First-principles data

DFT (r2SCAN) gives Bi1 F5 Hg2 (space group #8) a volume per atom of 18 Å3/atom.
DFT (r2SCAN) predicts that Cu1 Nb1 S2 (space group #194) has a volume per atom of 15 Å3/atom.
r2SCAN+rVV10 gives CaLaRuZn4 (space group P4/nmm) a volume per atom of 19 Å3/atom.
DFT-PBEsol gives Cu2 H1 Li2 (space group #166) a volume per atom of 10 Å3/atom.
r2SCAN+rVV10 predicts that Br5 Ir1 Th1 Y3 (space group #8) has a volume per atom of 31 Å3/atom.
r2SCAN+rVV10 gives Na1 O3 Rb1 Sn1 (space group #15) a volume per atom of 16 Å3/atom.
DFT-PBEsol gives Ag3 Pt1 Y4 (space group #229) a volume per atom of 22 Å3/atom.
Experimentally, B2 C2 Lu1 (P4/mbm) has a volume of 9.76 Å³/atom (diffraction). DFT (r2SCAN) predicts that B2 C2 Lu1 (space group #127) has a volume per atom of 10 Å3/atom.
Measurements on RbNbO3 (Amm2) find a volume of 13.63 Å³/atom (300 K, diffraction). DFT (r2SCAN) gives perovskite-type RbNbO3 (space group Amm2) a volume per atom of 14 Å3/atom.
r2SCAN+rVV10 gives Cd1 P2 Si1 (space group #26) a volume per atom of 21 Å3/atom.
DFT (r2SCAN) predicts that Ag3 Au1 O2 (space group #166) has a volume per atom of 18 Å3/atom.
r2SCAN+D4 gives Cl6 Ga1 Nb1 (space group #148) a volume per atom of 27 Å3/atom.
DFT (r2SCAN) gives Ca1 H1 Pd2 (space group #227) a volume per atom of 16 Å3/atom.
Experimentally, La2MoO6 (I-42m) has a volume of 14.85 Å³/atom (diffraction). DFT (r2SCAN) gives La2MoO6 (space group I41/acd) a volume per atom of 15 Å3/atom.
In experiments on Ag1 Bi1 P2 S6 (P-1), the volume is 21.67 Å³/atom (293 K, diffraction). hybrid DFT (HSE06) predicts that Ag1 Bi1 P2 S6 (space group #5) has a volume per atom of 26 Å3/atom.
DFT (r2SCAN) predicts that ordered Zr0.75Ti0.25O2 (space group #42) has a volume per atom of 11 Å3/atom.
r2SCAN+rVV10 gives Al1 Ca2 Ga1 Si2 (space group #187) a volume per atom of 22 Å3/atom.
As measured, Ca1 Si2 (P-3m1) has a volume of 22.25 Å³/atom (diffraction). r2SCAN+rVV10 predicts that Ca1 Si2 (space group #194) has a volume per atom of 21 Å3/atom.
r2SCAN+rVV10 predicts that Hf1 O1 S1 (space group #129) has a volume per atom of 13 Å3/atom.
r2SCAN+rVV10 gives Ag2 Cl5 K3 (space group #44) a volume per atom of 26 Å3/atom.
r2SCAN+rVV10 predicts that Al2 C1 Te1 (space group #122) has a volume per atom of 19 Å3/atom.
DFT (r2SCAN) gives N1 O1 P1 Th2 (space group #38) a volume per atom of 20 Å3/atom.
r2SCAN+rVV10 gives Bi1 F4 (space group #64) a volume per atom of 12 Å3/atom.
DFT (r2SCAN) gives B2 C2 Th1 (space group #127) a volume per atom of 11 Å3/atom.
DFT (r2SCAN) predicts that Nb1 W1 (space group #74) has a volume per atom of 17 Å3/atom.
r2SCAN+rVV10 gives Li2 Mg1 Sn1 Te4 (space group #121) a volume per atom of 32 Å3/atom.
DFT (r2SCAN) predicts that LiAsP2O7 (space group P1) has a volume per atom of 12 Å3/atom.
hybrid DFT (HSE06) gives ZnIn2GeO6 (space group R3) a volume per atom of 11 Å3/atom.
Measurements on Au1 Cr1 S2 (R3m) find a volume of 18.78 Å³/atom (diffraction). r2SCAN+rVV10 gives Au1 Cr1 S2 (space group #166) a volume per atom of 19 Å3/atom.
DFT (r2SCAN) predicts that Ag1 Ge1 In1 Se4 (space group #82) has a volume per atom of 27 Å3/atom.
DFT (r2SCAN) gives S3 Sc1 Y1 (space group #62) a volume per atom of 21 Å3/atom.
DFT (r2SCAN) gives Y2Ga3 (space group Cmcm) a volume per atom of 22 Å3/atom.